DFT results

| crystal | theory | volume [Å³/atom] | measured |
|---|---|---|---|
| stannite-type copper zinc tin selenide | r2SCAN+D4 | 22.8 | volume = 22.93 Å³/atom (diffraction) |